When Zn_Au in K3NaAu2Bi2 (Pm, no. 6) (1 in 8) is calculated with r2SCAN meta-GGA (remark: doubtful), the theoretical largest energy gap near the Fermi level is 0.479 eV.

When FrMnSb (P4/nmm, no. 129) is calculated with TASK, the theoretical largest energy gap near the Fermi level is 1.868 eV and the theoretical electronic gap between occupied and empty levels is 1.868 eV.

We ran HSE06 hybrid DFT on InGa3Al3Sb7 (R3m) and found that its theoretical largest energy gap near the Fermi level is 0.763 eV and its theoretical electronic gap between occupied and empty levels is 0.763 eV.

When Ga2Al4As5Sb (R3, no. 146) is calculated with r2SCAN meta-GGA, the theoretical largest energy gap near the Fermi level is 1.138 eV and the theoretical electronic gap between occupied and empty levels is 1.138 eV.

We ran TASK on P_O (site 2 of 3) in Cs3HSe2O8 phase III (12.5% P) (remark: doubtful) and found that its theoretical largest energy gap near the Fermi level is 1.947 eV.

When a two-dimensional crystal of Sb3AsS6 is calculated with HSE06 hybrid DFT, the theoretical largest energy gap near the Fermi level is 1.533 eV and the theoretical electronic gap between occupied and empty levels is 1.533 eV.

Measurements on Al7As4Sb3 (alloy, F-43m) find a band gap of 1.64 eV (film, photocurrent spectrum). When Al7As4Sb3 (Imm2, no. 44) is calculated with DFT-LDA, the theoretical largest energy gap near the Fermi level is 0.844 eV and the theoretical electronic gap between occupied and empty levels is 0.844 eV.

We ran HSE06 hybrid DFT on Pb_In (site 2 of 2) in TlInBr3 (R3, no. 146) (1 in 6) and found that its theoretical largest energy gap near the Fermi level is 0.694 eV and its theoretical electronic gap between occupied and empty levels is 0.000 eV.